With r²SCAN, we obtain for Tb3Co2Ge3 (Cmcm) (remark: 4f moments left out) a magnetic moment of 0.00 μB/atom.
Calculations on ZrAsSe (P4/nmm) with r²SCAN yield a magnetic moment of 0.00 μB/atom.
With r²SCAN+rVV10, we obtain for Sb4AsTe7 (P-3m1) a magnetic moment of 0.00 μB/atom.
With r²SCAN, we obtain for Ba4PbBi3O12 (P-1) a magnetic moment of 0.00 μB/atom.
Calculations on Mg6TlIn3 (P21/m) with r²SCAN yield a magnetic moment of 0.00 μB/atom.
With r²SCAN+rVV10, we obtain for Zn2Sn2Sb3As (C2) a magnetic moment of 0.00 μB/atom.
Calculations on ordered Al2CSe0.5S0.5 (I-4) with r²SCAN yield a magnetic moment of 0.00 μB/atom.
Calculations on monoclinic Ba2BiTaO6 with r²SCAN yield a magnetic moment of 0.00 μB/atom.
Calculations on delafossite NdCuO2 with r²SCAN (remark: 4f moments left out) yield a magnetic moment of 0.00 μB/atom.
Calculations on phosphorus (P) (P-3m1) with r²SCAN+D4 yield a magnetic moment of 0.00 μB/atom.
With r²SCAN, we obtain for cubic double perovskite Sr2CrNbO6 a magnetic moment of 0.00 μB/atom.
Calculations on L10 NiPt (P4/mmm) with r²SCAN yield a magnetic moment of 0.65 μB/atom. In experiments on Ni0.5Pt0.5 (alloy, Fm-3m), the saturation moment per atom is 0.22 μB (average moment per atom).
Calculations on molybdenum sulfide selenide (MoSeS) (P-3m1) with r²SCAN+rVV10 yield a magnetic moment of 0.00 μB/atom.
With r²SCAN+D4, we obtain for ordered GaSe0.5S0.5 (P-3m1) a magnetic moment of 0.00 μB/atom.
With r²SCAN, we obtain for LaCuOS (P4/nmm) a magnetic moment of 0.00 μB/atom.
With r²SCAN, we obtain for reedmergnerite (NaSi3BO8) a magnetic moment of 0.00 μB/atom.
Calculations on DyTcFe (Imma) with r²SCAN (remark: 4f moments left out) yield a magnetic moment of 0.00 μB/atom.
With r²SCAN+rVV10, we obtain for Mg2PN3 (Cmc21) a magnetic moment of 0.00 μB/atom.
Calculations on Cu5Si2 (Cmcm) with r²SCAN yield a magnetic moment of 0.00 μB/atom.
With r²SCAN, we obtain for Dy2Pd2In (P4/mbm) (remark: 4f moments left out) a magnetic moment of 0.00 μB/atom.
With r²SCAN+rVV10, we obtain for CsNbTe3 (P63mc) a magnetic moment of 0.00 μB/atom.
Calculations on Sr3In11 (Immm) with r²SCAN yield a magnetic moment of 0.00 μB/atom.
Calculations on Mg3Nb6O11 (P-3m1) with r²SCAN yield a magnetic moment of 0.00 μB/atom.
Calculations on CsHS3 (P21) with r²SCAN+rVV10 yield a magnetic moment of 0.00 μB/atom.
Calculations on ordered Ta0.5Nb0.5B (Amm2) with r²SCAN yield a magnetic moment of 0.00 μB/atom.
Calculations on Ge(TeO3)2 (P21/c) with HSE yield a magnetic moment of 0.00 μB/atom.
Calculations on TiNbO4 (I41md) with r²SCAN+U yield a magnetic moment of 0.00 μB/atom.
Calculations on YNi3ZnAl (P-62m) with r²SCAN yield a magnetic moment of 0.00 μB/atom.
With r²SCAN, we obtain for CaUPt2Ge2 (Pmn21) a magnetic moment of 0.00 μB/atom.
Calculations on Cu8Ge (I4/mmm) with r²SCAN yield a magnetic moment of 0.00 μB/atom.
With GGA-PBEsol, we obtain for La4Al3O10 (I4/mmm) a magnetic moment of 0.00 μB/atom.
With PBE0, we obtain for thortveitite-type calcium pyroarsenate a magnetic moment of 0.00 μB/atom.